DFT results

Crystal  Symmetry  System  expt.  Functional  Remark  Result
orthorhombic lithium thiogallate  -  (100) surface plane, 13.1 Å slab  -  MACE-MPA-0 (machine-learned potential)  -  E_surf 0.48 J m-2
NiCoSi4  R-3m  Au replacing Ni, 1 out of 4  -  PBE  doubtful: it includes the strain energy of another functional's geometry  substitution energy E_sub 2.27 eV
ordered MoSe1.5Te0.5  P3m1  Sb replacing Se (site 3 of 3), -1.5% biaxial strain in the (0001) plane, 1/12 doping  -  PBE+D3(BJ)  -  lattice parameter along the a axis 3.281 Å; length of lattice vector c 13.11 Å; average nearest-neighbor distance at the 3-coordinate dopant site 2.737 Å; atomic volume change ΔΩ/Ω0 0.481 %
rock-salt gallium arsenide  -  -  GaAs (F-43m): volume 22.59 Å³/atom (diffraction)  PET-MAD-S 1.6 (machine-learned potential)  -  V/N 18.9 Å^3/atom
In3Ga3As5P  Cm  -  -  PBEsol  -  V/N 25.0 Å^3/atom
TiAsI  P3m1  sheet, 2 layers  -  rev-vdW-DF2  doubtful  ionization potential (IP) 5.73 eV
zinc-blende aluminum arsenide  F-43m  (110) surface plane, 16.2 Å slab  AlAs (zincblende, F-43m): electron affinity 3.5 eV (298 K)  PBEsol+D3(BJ)-ATM  -  electron affinity (EA) 4.48 eV
L10 NiMn  P4/mmm  (110) surface, 6.1 Å film  -  PBE  -  workfunction 4.51 eV